First-principles data

According to DFT-HSE06, quadruple perovskite BiMn₇O₁₂ [Cm, #8] has a smallest principal electron effective mass of 0.52 m0, a largest eigenvalue of the electron effective-mass tensor of 1.8 m0, a me* (DOS) of 0.61 m0, an effective conduction band density of states (300 K) of 1.2e+19 per cm³, an effective mass (holes) of 2.0 m0 and a hole effective mass along the lightest direction of 1.2 m0.

According to DFT-HSE06, Fe1 Ta1 Te3 [P2₁/m, #11] has a smallest principal electron effective mass of 0.11 m0, a largest eigenvalue of the electron effective-mass tensor of 2.6 m0, a me* (DOS) of 0.94 m0, an effective conduction band density of states (300 K) of 2.3e+19 per cm³, an effective mass (holes) of 0.68 m0 and a hole effective mass along the lightest direction of 0.41 m0.

At the DFT-HSE06 level, 4H-BaRuO₃ [P6₃/mmc, #194] shows a smallest principal electron effective mass of 0.86 m0, a largest eigenvalue of the electron effective-mass tensor of 1.0 m0, a me* (DOS) of 0.94 m0, an effective conduction band density of states (300 K) of 2.3e+19 per cm³, an effective mass (holes) of 2.4 m0 and a hole effective mass along the lightest direction of 1.6 m0.

According to HSE06 + spin-orbit coupling, skippenite (Bi₂TeSe₂) has a smallest principal electron effective mass of 0.060 m0, a largest eigenvalue of the electron effective-mass tensor of 0.66 m0, a me* (DOS) of 0.11 m0, an effective conduction band density of states (300 K) of 9.4e+17 per cm³, an effective mass (holes) of 0.36 m0 and a hole effective mass along the lightest direction of 0.27 m0.

At the HSE06 + spin-orbit coupling level, Bi2 S2 Te1 [R3m, #160] shows a smallest principal electron effective mass of 0.18 m0, a largest eigenvalue of the electron effective-mass tensor of 0.52 m0, a me* (DOS) of 0.28 m0, an effective conduction band density of states (300 K) of 3.7e+18 per cm³, an effective mass (holes) of 0.58 m0 and a hole effective mass along the lightest direction of 0.48 m0.

According to HSE06 + spin-orbit coupling, Cu1 Ge1 P1 S1 [R3m, #160] has a smallest principal electron effective mass of 0.23 m0, a largest eigenvalue of the electron effective-mass tensor of 0.42 m0, a me* (DOS) of 0.80 m0, an effective conduction band density of states (300 K) of 1.8e+19 per cm³, an effective mass (holes) of 0.51 m0 and a hole effective mass along the lightest direction of 0.40 m0.

At the HSE06 + spin-orbit coupling level, As1 Cu1 Ge1 S1 [R3m, #160] shows a smallest principal electron effective mass of 0.079 m0, a largest eigenvalue of the electron effective-mass tensor of 0.18 m0, a me* (DOS) of 0.098 m0, an effective conduction band density of states (300 K) of 7.7e+17 per cm³, an effective mass (holes) of 0.46 m0 and a hole effective mass along the lightest direction of 0.36 m0.

At the HSE06 + spin-orbit coupling level, CuSi2P3 [Imm2] shows a smallest principal electron effective mass of 0.15 m0, a largest eigenvalue of the electron effective-mass tensor of 3.3 m0, a me* (DOS) of 0.82 m0, an effective conduction band density of states (300 K) of 1.9e+19 per cm³, an effective mass (holes) of 0.49 m0 and a hole effective mass along the lightest direction of 0.21 m0.

According to DFT-HSE06, In6 Se7 [P2₁/m, #11] has a smallest principal electron effective mass of 0.23 m0, a largest eigenvalue of the electron effective-mass tensor of 0.45 m0, a me* (DOS) of 0.29 m0, an effective conduction band density of states (300 K) of 3.9e+18 per cm³, an effective mass (holes) of 0.36 m0 and a hole effective mass along the lightest direction of 0.23 m0.

At the HSE06 + spin-orbit coupling level, Sb2 Sr1 Zn2 [P-3m1, #164] shows a smallest principal electron effective mass of 0.085 m0, a largest eigenvalue of the electron effective-mass tensor of 5.9 m0, a me* (DOS) of 0.35 m0, an effective conduction band density of states (300 K) of 5.2e+18 per cm³, an effective mass (holes) of 0.24 m0 and a hole effective mass along the lightest direction of 0.20 m0. Measurements on Sb2 Sr1 Zn2 (P-3m1) find a hole mass of 0.56 m_e (powder, 300 K).

According to DFT-HSE06, Ir1 Mg1 O4 [P2₁/c, #14] has a smallest principal electron effective mass of 0.52 m0, a largest eigenvalue of the electron effective-mass tensor of 11 m0, a me* (DOS) of 2.0 m0, an effective conduction band density of states (300 K) of 7.2e+19 per cm³, an effective mass (holes) of 1.5 m0 and a hole effective mass along the lightest direction of 0.93 m0.